Simulation summary

At the DFT-r2SCAN level, K3NaSn3Se8 [P4/nbm] shows an atomic volume of 31 Å³/atom. At the r2SCAN+rVV10 level, Rh2 Sb1 Sr2 [C2/c] shows an atomic volume of 24 Å³/atom. According to DFT-r2SCAN, Ba3 Ga4 O9 [P-1] has a total magnetic moment per atom of 0.0 Bohr magnetons per atom. At the r2SCAN+rVV10 level, CuAu-I ordered In0.5Ga0.5As [P-4m2] shows a modulus of rigidity (G) of 36 GPa and a Young's modulus of 92 GPa. At the r2SCAN+rVV10 level, a neutral vacant Te site in Cl6 Ta1 Te2 [P-1] (under tellurium-rich conditions) shows a formation energy E_f of 1.2 eV. According to DFT-r2SCAN, Hf4 Mg1 O32 Sr23(110) surface [Cmmm] has an E_surf of 0.6 J m-2. When Bi4Se3 (R-3m) is measured, the volume is 30.08 Å³/atom (diffraction). According to r2SCAN+rVV10, laitakarite (Bi4Se3) has an atomic volume of 31 Å³/atom. At the DFT-r2SCAN level, N3 Y2 Zr2 [C2/m] shows a theoretical density of 6.24 g/cm3, a decomposition energy (negative if stable) of 88 meV per atom and a DOS at the Fermi level of 0.39 per eV per atom. According to RPBE, Mn4 Sb3 Te1(0001) surface [P-6m2] has a N adsorption energy (RPBE) of 0.61 eV. According to r2SCAN+rVV10, Cd1 Sb4 Se7 [C2/m] has a theoretical density of 5.87 g/cm3, a decomposition energy (negative if stable) of 18 meV per atom and an E_coh of 2.96 eV/atom. According to r2SCAN+rVV10, against HSE06's band edges, substitutional vanadium on the Ge site in Ag2 Ge1 Hg1 S2 Se2 [C2] has a defect donor level below the conduction band edge of 0.46 eV, a depth of the deepest CTL from the closest band edge of 0.46 eV, a defect luminescence band maximum of 0.36 eV and a classical carrier capture barrier ΔEb of 0.12 eV. According to DFT-r2SCAN, Ca4 O32 Tc1 V8 Zr3 [Fmm2] has a theoretical density of 4.00 g/cm3, a decomposition energy (negative if stable) of 39 meV per atom and an E_coh of 6.22 eV/atom. At the r2SCAN, against HSE06's band edges level, a Co interstitial defect in Cu2 S4 Sn1 Zn1 [I-42m] shows a defect donor level below the conduction band edge of 0.19 eV and a depth of the deepest CTL from the closest band edge of 0.26 eV. According to GW (G0W0 from r2SCAN), Cu1 Rb2 S4 Ta1 [Fddd] (start: r²SCAN) has a calculated Eg of 3.8 eV. According to DFT-r2SCAN, Bi4 Ca3 [Cmcm] has an atomic volume of 32 Å³/atom. According to DFT-r2SCAN, a C interstitial defect in B18 Ba2 Sr1 [P4/mmm] has a binding energy of a single interstitial C atom of -3.56 eV, a ΔV on adding one C atom of 8.4 Å3 and a net cell magnetic moment change ΔM for one added C atom of 0.00 Bohr magnetons. According to DFT-r2SCAN, Ga9 Mn3 Si1 [P6_3/mmc] (spin-restricted) has a ΔEf of 0.0 eV/atom. According to HSEsol, Ag32Zr8TeSe31 [Cm] has a total magnetic moment per atom of 0.0 Bohr magnetons per atom. According to DFT-r2SCAN, Hf4PbC3 [P63/mmc] has a modulus of rigidity (G) of 120 GPa and a Young's modulus of 293 GPa. At the DFT-r2SCAN level, Ag1 Al2 Yb1 [R-3m] shows a total magnetic moment per atom of 0.0 Bohr magnetons per atom. At the DFT-r2SCAN level, a neutral Mg vacancy in MgAg12Zn6 [R-3] shows a vacancy-induced change in total magnetic moment of 0.00 Bohr magnetons. At the DFT-r2SCAN level, MnSb3 [Im-3] shows an atomic volume of 28 Å³/atom. According to DFT-r2SCAN, Al3 Pd2 Y1(21-30) surface [P6/mmm] has an E_surf of 1.6 J m-2. According to DFT-r2SCAN, Co2 Sc1 Si2 [I4/mmm] has a calculated Eg of 0.0 eV. At the r2SCAN+rVV10 level, H2 O5 V2 [C2/m] shows a modulus of rigidity (G) of 32 GPa and a Young's modulus of 84 GPa. At the DFT-r2SCAN level, a neutral vacant Fe site in Fe1 Pd1 Sb6 [Pn-3] shows a vacancy-induced change in total magnetic moment of 0.00 Bohr magnetons. At the DFT-r2SCAN level, As1 Pd1 Se1 [P2_13] shows a modulus of rigidity (G) of 39 GPa and a Young's modulus of 104 GPa. At the DFT-HSE06 level, Ba1 Mn2 O4 [Pbcm] shows a calculated Eg of 4.0 eV. According to DFT-PBEsol, Ca1 Hf3 N4 [P6_3/mmc] has a theoretical density of 10.90 g/cm3, a decomposition energy (negative if stable) of 18 meV per atom and a DOS at the Fermi level of 0.19 per eV per atom. According to RPBE, In5Sn2Bi5 [C2/m] (remark: +0.82 eV on another face) has an O adsorption energy (RPBE) of 0.49 eV. At the DFT-r2SCAN level, 1H-CaAlSi [P-6m2] shows a ΔEf of -0.4 eV/atom. According to DFT-r2SCAN, Ag6 Li3 Mg1(105) surface [P4mm] has an E_surf of 0.8 J m-2.